Simulation summary

We ran HSEsol on indium bismuthide (InBi) [Fm$\bar{3}$m, no. 225] and found that its volume is 29.4 Å³/atom. When InBi (P4/nmm) is measured, the volume is 29.88 Å³/atom (diffraction).
We ran GGA-PBEsol on B2SbAs [P-4m2] and found that its volume is 15.7 Å³/atom.
When ilmenite-type calcium stannate (ε$_{biax}$ = -3% in the (0001) plane) is calculated with rigid-ion Morse (force field), the volume is 12.9 Å³/atom. Experiment gives unstrained CaSnO3 (R-3) a volume of 13.29 Å³/atom (diffraction).
We ran r²SCAN on Ni$_{3}$Sn$_{4}$ [C2/m, no. 12] and found that its volume is 17.7 Å³/atom. Measurements on Ni3Sn4 (C2/m) find a volume of 17.86 Å³/atom (diffraction).
When Ta$_{2}$CrCo [P4/mmm, no. 123] is calculated with HISS, the volume is 14.2 Å³/atom.
We ran r²SCAN on MnIrZn$_{4}$ [Immm, no. 71] (remark: not the ground state) and found that its volume is 13.7 Å³/atom.
We ran GGA-PBEsol on NiPdHg2 [P4/mmm] and found that its volume is 16.1 Å³/atom.
We ran r²SCAN on K$_{2}$Au$_{2}$SnTe$_{4}$ [C222, no. 21] and found that its volume is 33.3 Å³/atom.
We ran GGA-PBEsol on Mn$_{2}$Co$_{21}$B$_{6}$ [Fm$\bar{3}$m, no. 225] (at 3 GPa) and found that its volume is 9.2 Å³/atom.
When Pd2CuSn [P4/mmm] is calculated with HSE06, the volume is 15.4 Å³/atom.
We ran r²SCAN on Ti$_{6}$AgIn [Pm$\bar{3}$, no. 200] (at 1.5 GPa) and found that its volume is 17.1 Å³/atom.
We ran PET-OMat-S (machine-learned potential) on AgHg2GaTe4 [I-42m] (-1.5% biaxial strain in the (001) plane) and found that its volume is 33.9 Å³/atom.
We ran GGA-PBEsol on LaZnAlGaSn [P4mm, no. 99] and found that its volume is 21.5 Å³/atom.
When La2CoLiC [P4/mmm] is calculated with r²SCAN, the volume is 21.1 Å³/atom.
We ran GGA-PBEsol on Co$_{3}$Ir$_{2}$Si$_{5}$ [C2/m, no. 12] and found that its volume is 11.9 Å³/atom.
When AgVS$_{2}$ [R3m, no. 160] is calculated with PET-OMat-S (machine-learned potential), the volume is 16.9 Å³/atom.
When B20 PtAl is calculated with r²SCAN, the volume is 14.5 Å³/atom.
When WTi$_{2}$Al$_{3}$ [Amm2, no. 38] is calculated with GGA-PBEsol, the volume is 15.4 Å³/atom.
When Ca$_{6}$Mg$_{2}$CN [P4/mmm, no. 123] is calculated with GGA-PBEsol, the volume is 25.4 Å³/atom.
When PdCuGa$_{2}$ [P4/mmm, no. 123] is calculated with r2SCAN+SOC, the volume is 14.0 Å³/atom.
When NbMnFe [Imma, no. 74] ([100] axis strained uniaxially by +1%) is calculated with r²SCAN, the volume is 12.7 Å³/atom.
When PbB$_{2}$F$_{8}$ [P$\bar{3}$m1, no. 164] is calculated with r2SCAN+rVV10, the volume is 12.5 Å³/atom.
When Y$_{2}$Rh$_{5}$P$_{2}$ [P4/mmm, no. 123] is calculated with r²SCAN, the volume is 16.0 Å³/atom.
When YZrTaO$_{6}$ [P$\bar{3}$1c, no. 163] is calculated with r²SCAN, the volume is 13.3 Å³/atom.